Computed values

Within DFT (r2SCAN), In5CoLu [P4/mmm] is found to have a magnetic moment per atom of 0.00 μB per atom.
ZnCsCl3 [R3m] was studied in DFT (r2SCAN), where its magnetic moment per atom equals 0.00 μB per atom.
MoWO6 [Pm] was studied in r2SCAN+D4, averaged at 300 K, where its average hole effective mass equals 1.81 mₑ.
Within DFT (r2SCAN), AlB2-type CrB2 [P6/mmm] is found to have a fraction of incident solar radiation absorbed by a flat surface of 45 %, a Q_LSP (−ε′/ε″) at 633 nm of 0.00, a reflectivity R(λ = 633 nm) of 55 %, a reflectance difference between polarizations at 633 nm of 12 points and a plasma frequency anisotropy ω_p,mid/ω_p,max along the principal axes of 0.76.
Within Boltzmann equation in PET-MAD (on a structure that the potential relaxed and DFT didn't), BaGeTeO6 [P312] (temperature: 300) is found to have a cutoff MFP giving half of the total lattice thermal conductivity at 300 K by the BTE with a machine-learned force field of 22.1 nm.
CrTlS2 [R3m] was studied in r2SCAN+rVV10, where its density equals 6.54 g/cm^3, its energy above the convex hull of competing phases equals 1 meV atom⁻¹ and its cohesive energy of the solid equals 3.92 eV atom⁻¹.
KMn2AsSe [I4mm] was studied in DFT (r2SCAN), where its effective mass of electrons equals 1.48 mₑ.
Within r2SCAN+rVV10, Ge4As3P5 [Cm] is found to have an E_form of -0.03 eV atom⁻¹.
Within hybrid DFT (HSE06), GaHgAgSe3 [C2] is found to have a calculated band gap of 1.41 eV.
Within r2SCAN+rVV10, AlB2-type titanium diboride [P6/mmm] is found to have a magnetic moment per atom of 0.00 μB per atom.
Within r2SCAN+rVV10, TaCuO2F2 [Cmcm] is found to have an E_form of -2.57 eV atom⁻¹.
TlBi(IO3)4 [P21212] was studied in r2SCAN, of the electrons alone, at long wavelengths, where its optical birefringence equals 0.027 and its optical index n equals 2.182.
lithium monosilicide [Cmcm] was studied in DFT (r2SCAN), where its volume per atom equals 17.4 Å^3/atom. In the lab, LiSi (I41/a) shows a volume of 15.70 Å³/atom (293 K, diffraction).
Within a symmetry test for polarity (on r2SCAN's structure), GeF2 [P212121] is found to have an intrinsic coercive field of 0.0 MV/cm.
SnCsBrCl2 [P4/mbm] was studied in r2SCAN+rVV10, averaged at 300 K, where its average hole effective mass equals 0.13 mₑ.
yttrium tungstate [C2/c] was studied in r2SCAN+rVV10, where its magnetic moment per atom equals 0.00 μB per atom.
Within DFT (r2SCAN), Mn2ZnAs2 [Cm] is found to have a magnetic moment per atom of 0.00 μB per atom.
CuYCs2Br6 [Fm-3m] was studied in r2SCAN, of the electrons alone, where its optical index n equals 1.907 and its optical birefringence equals 0.000.
Within hybrid DFT (HSE06), orthorhombic dicalcium stannide is found to have a calculated smallest direct gap of 0.39 eV. Measurements on it find a band gap of 0.9 eV (PbCl2 type).
Within Boltzmann equation in r2SCAN, half-Heusler titanium cobalt antimonide is found to have an average lattice thermal conductivity at 300 K (r2SCAN) of 24.99 W/m-K. Experiment gives TiCoSb (F-43m) a thermal conductivity of 25 W/(m K) (300 K).
Within r2SCAN+rVV10, Rh3NdB2 [P6/mmm] is found to have a maximum plasma energy ħω_p of 7.21 eV and a maximum-to-median ratio of the three principal plasma frequencies of 2.3.
monticellite (calcium magnesium orthosilicate) [Pnma] was studied in a learned potential, quasi-harmonic to first order, on a structure that the potential relaxed and DFT didn't, where its direction-averaged linear CTE at 300 K (MLIP) equals 9.0 10⁻⁶/K, its mean linear thermal expansion coefficient from 300 to 1000 K predicted by a machine-learning potential equals 10.7 10⁻⁶/K, its Grüneisen parameter γ at 300 K (MLIP) equals 1.23, its thermal pressure coefficient αK_T at 300 K (MLIP) equals 2.90 MPa/K, its linear thermal expansion coefficient along the a axis at 300 K from a machine-learning potential equals 7.5 10⁻⁶/K and its linear thermal expansion coefficient along the b axis at 300 K from a machine-learned potential equals 8.5 10⁻⁶/K. Experimentally, it has a linear thermal expansion coefficient of 10.8 10⁻⁶/K (monticellite).
Within G₀W₀@r2SCAN (with r2SCAN's spin-orbit coupling added), AgNbCl6 [R-3] is found to have a calculated smallest direct gap from G0W0 with spin-orbit coupling of 2.60 eV and a calculated offset of the smallest direct gap above the band gap in G0W0 with SOC of 0.00 eV.
Within vdW-DF-cx, NbRhO4 [I-4m2] is found to have an E_form of -1.79 eV atom⁻¹.